Calculated properties

crystal  space group  system  experimental value  theory  remark  result
Ag<sub>2</sub>AuSb<sub>3</sub>  Fmm2  -  -  PBEsol  -  mean atomic volume 22 Å3/atom
ScInN2  R-3m  -  -  r2SCAN  -  computed E<sub>g</sub> 2.3 eV
Zn<sub>2</sub>FeNb  P4/mmm  -  -  PBEsol  -  magnetization M 0.6 μ_B/atom
Al<sub>6</sub>CuNi<sub>3</sub>Co<sub>2</sub>  Cm  -  -  PET-OMat-S (machine-learned potential)  without LO-TO splitting  top zone-centre optical mode 361 1/cm
Zr<sub>2</sub>CN  P3m1  -  -  PBEsol  doubtful: it includes the strain energy of another functional's geometry  ΔH<sub>f</sub> -1.5 eV/atom
rhombohedral CrCl<sub>3</sub>  R-3  -2.25% [11-20] uniaxial strain  unstrained CrCl3 (R-3): saturation moment per atom 0.72 μB (in a saturating field, magnetometry)  vdW-DF-C09  -  magnetization M 0.8 μ_B/atom
TiMoAl4  Amm2  -  -  revTPSS  doubtful: it includes the strain energy of another functional's geometry  ΔH<sub>f</sub> -0.3 eV/atom
MoSe2  -  sheet, -1.2% uniaxial strain in its plane, at right angles to a shortest lattice vector  -  PBEsol  doubtful  effective mass of electrons 0.67 m₀
AlGaNAs  P3m1  (0001) in-plane biaxial strain of +0.8%  -  PBE  -  near-Fermi-level density of states (DOS, window half-width ≈ 0.2 eV) 0.100 states/eV per atom
ZrSrN<sub>2</sub>  R-3m  -  -  LDA  doubtful: the gap is so narrow that the bands may be crossed or inverted  computed minimum direct band gap 0.560 eV
CdF<sub>2</sub>  -  2D sheet  -  RPBE  -  ionization potential (IP) 8.6 eV
Cu<sub>3</sub>AuAs<sub>2</sub>  P-4m2  -  -  MACE-MPA-0 (machine-learned potential)  -  incompressibility 104 GPa